PtRuAgAl (F-43m) by DFT-PBEsol → mean density of states in a window of roughly ±0.2 eV centred on EF 0.932 states/eV per atom, Fermi velocity averaged over the Fermi surface 3.330 10⁵ m/s, GH 55.72 GPa, E_VRH 153.4 GPa, Voigt-Reuss-Hill Poisson ratio ν_VRH 0.376, longitudinal wave speed cL in a polycrystal 4.785 km/s
tetragonal SrCu2As2 (No. 139) by DFT-PBEsol → mean density of states in a window of roughly ±0.2 eV centred on EF 0.387 states/eV per atom
Au, at 6 GPa by DFT-PBEsol → mean density of states in a window of roughly ±0.2 eV centred on EF 0.278 states/eV per atom, Fermi velocity averaged over the Fermi surface 13.53 10⁵ m/s, GH 30.51 GPa, E_VRH 87.32 GPa, stiffness matrix element C11 231.9 GPa, stiffness matrix element C12 199.7 GPa [measured: Au (Fm-3m) at ambient pressure: shear modulus = 29 GPa, Young's modulus = 82.7 GPa (wrought), C11 = 190 GPa; Au (fcc, Fm-3m) at ambient pressure: C12 = 157 GPa]
AgCd (Pm-3m), at 6 GPa by DFT-r2SCAN → mean density of states in a window of roughly ±0.2 eV centred on EF 0.234 states/eV per atom, Fermi velocity averaged over the Fermi surface 15.36 10⁵ m/s, direction-averaged ωp 9.545 eV, directionally averaged resistivity–mean free path product 8.764 10⁻¹⁶ Ω m²
hcp Re (No. 194), +1.5% biaxial strain in the (10-10) plane by LDA+SOC → mean density of states in a window of roughly ±0.2 eV centred on EF 0.743 states/eV per atom
trigonal TiAl (No. 164) by DFT-PBE → mean density of states in a window of roughly ±0.2 eV centred on EF 0.774 states/eV per atom, Fermi velocity averaged over the Fermi surface 3.651 10⁵ m/s
tetragonal OsS2 (No. 136) by DFT-PBEsol → mean density of states in a window of roughly ±0.2 eV centred on EF 0.275 states/eV per atom
TiMoCu2 (Pmmm) by DFT-r2SCAN → mean density of states in a window of roughly ±0.2 eV centred on EF 1.006 states/eV per atom, Fermi velocity averaged over the Fermi surface 3.416 10⁵ m/s, GH 47.31 GPa, E_VRH 130.2 GPa, direction-averaged ωp 5.669 eV, directionally averaged resistivity–mean free path product 6.724 10⁻¹⁶ Ω m²
cubic AuAl2 (No. 225), on the lattice of AuIn2 by revPBE → mean density of states in a window of roughly ±0.2 eV centred on EF 0.430 states/eV per atom, Fermi velocity averaged over the Fermi surface 9.568 10⁵ m/s
WC-type ZrS by DFT-r2SCAN → mean density of states in a window of roughly ±0.2 eV centred on EF 0.082 states/eV per atom
tetragonal WMo3 (No. 123) by DFT (LDA) → mean density of states in a window of roughly ±0.2 eV centred on EF 0.576 states/eV per atom, Fermi velocity averaged over the Fermi surface 6.071 10⁵ m/s
Hf2Ni (I4/mcm) by DFT-PBEsol → mean density of states in a window of roughly ±0.2 eV centred on EF 0.978 states/eV per atom, direction-averaged ωp 2.319 eV, ħω_p,ab 2.278 eV, free-carrier plasma energy in the c direction 2.398 eV, directionally averaged resistivity–mean free path product 20.05 10⁻¹⁶ Ω m², ρλ figure of merit for basal-plane transport 20.11 10⁻¹⁶ Ω m²
tetragonal Al3Ag (No. 123), on the lattice of Ru3Ag by r2SCAN+SOC (remark: doubtful) → mean density of states in a window of roughly ±0.2 eV centred on EF 0.280 states/eV per atom, Fermi velocity averaged over the Fermi surface 10.05 10⁵ m/s
trigonal TiNbC2 (No. 164) by DFT-r2SCAN → mean density of states in a window of roughly ±0.2 eV centred on EF 0.327 states/eV per atom, Fermi velocity averaged over the Fermi surface 5.216 10⁵ m/s
rock-salt HfN (No. 225), +1.6% uniaxial strain along [110] by DFT-PBE → mean density of states in a window of roughly ±0.2 eV centred on EF 0.310 states/eV per atom, Fermi velocity averaged over the Fermi surface 10.60 10⁵ m/s, direction-averaged ωp 9.065 eV, directionally averaged resistivity–mean free path product 6.661 10⁻¹⁶ Ω m², energy difference ΔE with respect to the unstrained lattice 3.196 meV atom⁻¹, uniaxial tensile stress (negative in compression) 5.351 GPa [measured: HfN (Fm-3m): plasma energy = 7.3 eV (film, 295 K, Drude-Lorentz fit to published optical spectra)]
D022-TiGa3 (I4/mmm) by DFT-PBEsol → mean density of states in a window of roughly ±0.2 eV centred on EF 0.356 states/eV per atom, Fermi velocity averaged over the Fermi surface 5.559 10⁵ m/s, direction-averaged ωp 4.660 eV, ħω_p,ab 4.824 eV, free-carrier plasma energy in the c direction 4.316 eV, directionally averaged resistivity–mean free path product 14.22 10⁻¹⁶ Ω m²
Ni2B (I4/mcm) by DFT-r2SCAN → mean density of states in a window of roughly ±0.2 eV centred on EF 0.575 states/eV per atom
cubic PtCu3 (No. 221), +1.5% biaxial strain in the (111) plane, other dimensions held by DFT (LDA) → mean density of states in a window of roughly ±0.2 eV centred on EF 0.458 states/eV per atom, Fermi velocity averaged over the Fermi surface 5.225 10⁵ m/s
fluorite-type CuAl2 (Fm-3m) by DFT-r2SCAN → mean density of states in a window of roughly ±0.2 eV centred on EF 0.268 states/eV per atom, Fermi velocity averaged over the Fermi surface 11.77 10⁵ m/s, direction-averaged ωp 8.146 eV, directionally averaged resistivity–mean free path product 9.230 10⁻¹⁶ Ω m²
B1 YSe, +2% biaxial strain in the (001) plane, other dimensions held by DFT-PBEsol → mean density of states in a window of roughly ±0.2 eV centred on EF 0.509 states/eV per atom, Fermi velocity averaged over the Fermi surface 8.125 10⁵ m/s, direction-averaged ωp 6.305 eV, ħω_p,ab 6.256 eV, free-carrier plasma energy in the c direction 6.403 eV, directionally averaged resistivity–mean free path product 10.75 10⁻¹⁶ Ω m²
NbMo2 (I4/mmm) by DFT-PBE → mean density of states in a window of roughly ±0.2 eV centred on EF 0.504 states/eV per atom, Fermi velocity averaged over the Fermi surface 7.375 10⁵ m/s
HfB2 (P6/mmm), on the lattice of AlB2 by DFT-r2SCAN → mean density of states in a window of roughly ±0.2 eV centred on EF 0.085 states/eV per atom, direction-averaged ωp 5.191 eV, ħω_p,ab 5.302 eV, free-carrier plasma energy in the c direction 4.962 eV, directionally averaged resistivity–mean free path product 20.41 10⁻¹⁶ Ω m², ρλ figure of merit for basal-plane transport 19.47 10⁻¹⁶ Ω m²
cubic ReO3, -2.25% uniaxial strain along [110] by RPBE (remark: doubtful) → mean density of states in a window of roughly ±0.2 eV centred on EF 0.235 states/eV per atom
trigonal Al3P2Sb (No. 156), on the lattice of Al3P2As by DFT-PBEsol → mean density of states in a window of roughly ±0.2 eV centred on EF 0.079 states/eV per atom
dhcp Ag, started as P63/mmc by SCC-DFTB (tight binding) → mean density of states in a window of roughly ±0.2 eV centred on EF 0.346 states/eV per atom, Fermi velocity averaged over the Fermi surface 11.29 10⁵ m/s, energy relative to fcc -2.65 meV atom⁻¹
Ti2AlN MAX phase by DFT-PBEsol → mean density of states in a window of roughly ±0.2 eV centred on EF 0.463 states/eV per atom
trigonal CaZn2Sb2 (No. 164) by DFT-PBEsol → mean density of states in a window of roughly ±0.2 eV centred on EF 0.049 states/eV per atom, stiffness matrix element C11 92.84 GPa, stiffness matrix element C12 36.88 GPa, stiffness matrix element C13 29.04 GPa, stiffness matrix element C33 77.38 GPa, stiffness matrix element C44 -1.79 GPa
Nb, at 1.5 GPa by DFT-r2SCAN → mean density of states in a window of roughly ±0.2 eV centred on EF 1.445 states/eV per atom, Fermi velocity averaged over the Fermi surface 5.884 10⁵ m/s
TiMo (Pm-3m) by optB88-vdW → mean density of states in a window of roughly ±0.2 eV centred on EF 1.740 states/eV per atom, Fermi velocity averaged over the Fermi surface 4.128 10⁵ m/s, direction-averaged ωp 8.419 eV, directionally averaged resistivity–mean free path product 3.731 10⁻¹⁶ Ω m²
hexagonal close-packed Lu by DFT-r2SCAN → mean density of states in a window of roughly ±0.2 eV centred on EF 1.643 states/eV per atom, Fermi velocity averaged over the Fermi surface 3.074 10⁵ m/s, direction-averaged ωp 4.106 eV, ħω_p,ab 3.417 eV, free-carrier plasma energy in the c direction 5.219 eV, directionally averaged resistivity–mean free path product 10.11 10⁻¹⁶ Ω m²
cubic Ni2AgSi (No. 225) by DFT-PBEsol → mean density of states in a window of roughly ±0.2 eV centred on EF 0.535 states/eV per atom, Fermi velocity averaged over the Fermi surface 6.141 10⁵ m/s
tetragonal NiCu2Zn (No. 123) by MS2 → mean density of states in a window of roughly ±0.2 eV centred on EF 0.266 states/eV per atom, Fermi velocity averaged over the Fermi surface 6.817 10⁵ m/s